Computed values

Within GGA-PBE, MnP-type FeAs in Pnma (-1.5% biaxial strain in the (100) plane) is found to have a maximum local spin moment of 1.145 μB. When unstrained FeAs (orthorhombic MnP-type, Pnma) is measured, the ordered moment is 0.5 μB (powder, for Fe, 12 K, neutron diffraction).

An isolated sheet of VS2 (constrained to the WS2 lattice) was studied in LDA, where its maximum local spin moment equals 0.000 μB.

Within r²SCAN, a sheet of CoBr2 (on the lattice of CoCl2) is found to have a maximum local spin moment of 2.565 μB.

Mn2NiO3 in P-3m1 (-0.8% uniaxial strain parallel to [0001]) was studied in GGA-PBE, where its maximum local spin moment equals 4.017 μB.

Within LDA, BaFe2P2I2 in Immm is found to have a maximum local spin moment of 1.152 μB.

Co2NiBi6O18 in P321 was studied in r²SCAN, where its maximum local spin moment equals 1.590 μB.

LaNdO3 in P3m1 was studied in LDA, where its maximum local spin moment equals 2.803 μB.

Within revPBE, La2FeBiO6 in R-3 (remark: not the ground state) is found to have a maximum local spin moment of 3.942 μB.